GGA-PBEsol predicts that a sheet of MoWSeS2Te (remark: doubtful) has an E_vac − E_VBM of 5.95 eV.

GGA-PBE gives cubic titanium monocarbide a cell volume per atom of 10.1 A^3/atom. Experimentally, it has a volume of 10.13 Å³/atom (diffraction).

GGA-PBE predicts that alpha-sodium metaaluminate has a ρ of 3.487 g/cm3, an average nearest-neighbor distance of 2.058 angstrom, an a of 2.900 angstrom, a unit-cell parameter c of 16.08 angstrom and an avg. NN distance at the Na site (6 neighbors) of 2.364 angstrom. In experiments on it, the density is 3.61 g/cm³ (α-NaFeO2 type, high-pressure form, synthesised at 110 kbar and 900 C) and a = 2.868, c = 15.88 Å (α-NaFeO2 type).

HSE predicts that Ti2BiScO6 in R3, #146 has a maximum local spin moment of 0.735 Bohr magnetons.

r2SCAN+rVV10 gives Zr2Pb3O7 in I4/mmm, #139 a mh* (harmonic average over directions) of 0.554 mₑ.

GGA-PBE predicts that BiInPt6 in P4/mmm, #123 (+0.75% uniaxial strain along [001]) has a cell volume per atom of 17.3 A^3/atom.

PET-OMat-S (machine-learned potential) gives Bi2Mg2Ca in P-3m1, #164 (+0.5% uniaxial strain along [1-100]) a strain energy Es of 0.117 meV/atom and a stress along the uniaxial loading direction (positive for tension) of 0.252 GPa.

HSEsol predicts that a sheet of As4Se4BrClI2 (remark: doubtful: the k-points may have missed a band edge, or a crossing of bands) has a theoretical band gap of 1.88 eV.